Q: What does HSE06@PBE give for a (010) slab of cotunnite (PbCl<sub>2</sub>) (9.0 Å thick film)?
A: The calculated minimum direct energy gap is 4.499 eV.
When PbCl2 (Pnma) is measured, the band gap is 4.86 eV (probably a direct gap, at an unstated temperature, from optical spectra, on microcrystals embedded in NaCl).